M06-2X predicts that LaMoN3 in Ama2 has a calculated smallest direct gap of 4.709 eV.
evGW0@r2SCAN predicts that Ga2TeS in P-3m1 has a calculated smallest direct gap of 1.858 eV.
r2SCAN0 predicts that BaBO3 in P1 has a calculated smallest direct gap of 6.905 eV.
ωB97X predicts that CaMgTe2 in R-3m (-2.4% biaxial strain in the (0001) plane) has a calculated smallest direct gap of 7.585 eV.
HSE06 predicts that HfZr2TiO8 in P-42m (+1% biaxial strain in the (100) plane, other dimensions held) has a calculated smallest direct gap of 5.084 eV.
HSE06 predicts that Hg3Zn2Te5 in Imm2 has a calculated smallest direct gap of 0.691 eV.
HSE06 gives AgHg2InS4 in I-42m (+2% uniaxial strain along [001]) a calculated smallest direct gap of 0.928 eV, an energy relative to the unstrained cell of 0.884 meV/atom and a uniaxial stress, positive in tension of 0.575 GPa.
r²SCAN predicts that In3Al2P3Sb2 in R3m (on the lattice of In3Al2P3As2) has a calculated smallest direct gap of 0.201 eV.
mBJ predicts that LiSrAs in P63/mmc has a calculated smallest direct gap of 1.913 eV.
HISS predicts that Cd3ZnO4 in P-43m (-0.5% biaxial strain in the (110) plane) has a calculated smallest direct gap of 2.024 eV, an energy relative to the unstrained cell of 0.363 meV/atom and a mean in-plane stress, positive in tension of -0.783 GPa. Experimentally, unstrained Cd3ZnO4 (alloy, Fm-3m) has an optical gap of 2.8 eV.
r2SCANh gives YSc2GaN4 in Cmmm (-2.4% biaxial strain in the (001) plane, other dimensions held) a calculated smallest direct gap of 1.379 eV.
PBEsol+D3(BJ) predicts that N in P63/mmc (at 0.5 GPa) has a calculated smallest direct gap of 6.724 eV. Experimentally, N2 (Pa-3) has an optical gap of 8.5 eV (film, 6 K, VUV absorption).
BEEF-vdW predicts that Mg2Hg4Se5S in Cm (+1.5% biaxial strain in the (100) plane) has a calculated smallest direct gap of 0.205 eV.
HSE06 gives Sc2GaAlN4 in P4/mmm (at 1.5 GPa) a calculated smallest direct gap of 1.932 eV.
HSEsol gives Bi2S2Se in Immm a calculated smallest direct gap of 1.366 eV.
DSH+SOC predicts that PbBr3 in C2/m (+3.38% shear strain between [100] and [010]) has a calculated smallest direct gap of 3.284 eV.
EV93 predicts that CsCu2BiCl6 in R-3 has a calculated smallest direct gap of 2.178 eV.
PBE0-1/3 gives HgZn4STe4 in I-4 a calculated smallest direct gap of 2.940 eV, a shear modulus (Hill average) of 24.60 GPa, a Young's modulus (Hill average) of 63.85 GPa, an elastic constant C11 of 80.03 GPa, an elastic constant C12 of 35.53 GPa and an elastic constant C13 of 41.96 GPa.
r²SCAN gives Mg3CdTe4 in P-43m a calculated smallest direct gap of 2.406 eV. In experiments on Mg3CdTe4 (alloy, F-43m), the band gap is 2.8 eV (film).
HSE06 gives RuIn3 in P42/mnm (+1% biaxial strain in the (110) plane) a calculated smallest direct gap of 1.018 eV, an energy relative to the unstrained cell of 2.519 meV/atom and a mean in-plane stress, positive in tension of 1.790 GPa.
WC predicts that K4AgCl5 in R-3m has a calculated smallest direct gap of 2.796 eV.
r²SCAN predicts that InGaZnO4 in R3m (-3% biaxial strain in the (0001) plane) has a calculated smallest direct gap of 1.731 eV. Experiment gives unstrained InGaZnO4 (R-3m) a band gap of 3.5 eV (single crystal).
mBJ gives Cs2SnS2O8 in R-3m a calculated smallest direct gap of 5.279 eV.
HSE06 gives zinc-blende ZnS (-1% biaxial strain in the (111) plane) a calculated smallest direct gap of 3.419 eV. When unstrained ZnS (β, F-43m) is measured, the band gap is 3.6 eV (0 K).